Task: estimate the HSE06 result for AuZn5Ga4 (space group R-3m).
Answer: calculated E_gap 0.00 eV

Q: What does HSE06 give for ScCoBC (space group No. 25)?
A: The calculated E_gap is 0.00 eV.

Task: estimate the r2SCAN result for Ge₃SeTe₂ (space group No. 59) (biaxial ε∥ = +2%, (100) plane).
Answer: calculated E_gap 0.33 eV

Task: estimate the LAK result for K3Mg2F7 (space group I4/mmm).
Answer: calculated E_gap 7.44 eV

Q: What does r2SCAN give for FePtSb6 (space group C2/m)?
A: The calculated E_gap is 0.23 eV.

Q: What does PBEsol give for Zr₂RhCu₃Al₂ (space group No. 156)?
A: The calculated E_gap is 0.00 eV.

Q: What does rev-vdW-DF2 give for ordered WSTe₀.₇₅Se₀.₂₅ (space group No. 8) (under uniaxial strain of -1.6% in the [010] direction)?
A: The calculated E_gap is 0.00 eV.

Task: estimate the PBEsol result for ThRhAs (space group No. 215).
Answer: calculated E_gap 0.00 eV

Task: estimate the r2SCAN result for ordered Hf₀.₅Zr₀.₅Rh₂ (space group No. 216).
Answer: calculated E_gap 0.00 eV

Task: estimate the N12 result for TaW7 (space group Immm).
Answer: calculated E_gap 0.00 eV

Task: estimate the vdW-DF2 result for KSeO₄ (space group No. 2) (under uniaxial strain of +1.5% in the [100] direction).
Answer: calculated E_gap 3.39 eV

Q: What does HSE06 give for W₂MoSiC₄ (space group No. 156) (P3m1 ordered phase, 30% dissimilar pairs)?
A: The calculated E_gap is 0.00 eV.

Task: estimate the TPSSh result for Mg3ZnPb2S4Se2 (space group P1).
Answer: calculated E_gap 2.53 eV

Q: What does HSE06 give for LiAgCrO4 (space group I-4) (+3.6% uniaxial strain along [001])?
A: The calculated E_gap is 3.28 eV.

Task: estimate the rMGGAC result for ordered CrS₁.₅Se₀.₅ (space group No. 156) (biaxial ε∥ = -0.5%, (0001) plane).
Answer: calculated E_gap 0.24 eV

Q: What does r2SCAN+D3(BJ) give for GaAl2B2Sb5 (space group R3m)?
A: The calculated E_gap is 0.00 eV.

Task: estimate the r2SCAN result for WV2MoSe8 (space group Cm) (-2.4% biaxial strain in the (100) plane).
Answer: calculated E_gap 0.00 eV

Q: What does HSE06 give for Hf₂TiNiSi₄ (space group No. 25)?
A: The calculated E_gap is 0.00 eV.

Task: estimate the LMBJ result for InAt (space group Fm-3m).
Answer: calculated E_gap 1.30 eV

Q: What does LDA give for Al2TaC2 (space group Immm) (at 1.5 GPa)?
A: The calculated E_gap is 0.00 eV.

Task: estimate the PBEsol result for MnRu (space group No. 221).
Answer: calculated E_gap 0.00 eV

Q: What does PBEsol give for NaNbWO6 (space group P-421m) (+1% biaxial strain in the (001) plane, other dimensions held)?
A: The calculated E_gap is 2.40 eV.

Q: What does HSE12s give for Y4Co2Sn5 (space group C2/m)?
A: The calculated E_gap is 0.00 eV.

Q: What does PBEsol give for Ag₅Pt₂ (space group No. 139)?
A: The calculated E_gap is 0.00 eV.

Task: estimate the HSE06 result for BaIn2O4 (space group P21/m).
Answer: calculated E_gap 3.69 eV
Experimentally, BaIn2O4 (monoclinic, P21/c) has a band gap of 2.8 eV (powder, diffuse reflectance).

Task: estimate the HSE06 result for CsCl-type indium(II) telluride (external pressure of 6 GPa).
Answer: calculated E_gap 0.00 eV
Measurements on InTe (tetragonal TlSe-type, I4/mcm) at ambient pressure find a band gap of 0.4 eV (77 K, scanning tunnelling spectroscopy).

Q: What does HSE06+D3(BJ) give for ordered TiBr₂.₅Cl₀.₅ (space group No. 38) (remark: doubtful: a missing or small moment may come from starting with too little spin, or none)?
A: The calculated E_gap is 1.54 eV.

Task: estimate the PBEsol result for HgMnSSe (space group Cm) (on the lattice of HgZnSSe).
Answer: calculated E_gap 0.00 eV

Q: What does HISS give for CoNi₄ (space group No. 87) (strained +3% in shear between [110] and [001])?
A: The calculated E_gap is 0.00 eV.

Task: estimate the PBEsol result for L21 AuAgZn₂.
Answer: calculated E_gap 0.00 eV

Q: What does HSE06 give for MoMn₂Al₅ (space group No. 139) (under uniaxial strain of -3% in the [100] direction)?
A: The calculated E_gap is 0.00 eV.

Q: What does r2SCAN give for K2PtCl6-type rubidium hexachlorotellurate(IV)?
A: The calculated E_gap is 2.77 eV.
Experimentally, it has an optical gap of 2.38 eV (300 K, diffuse reflectance).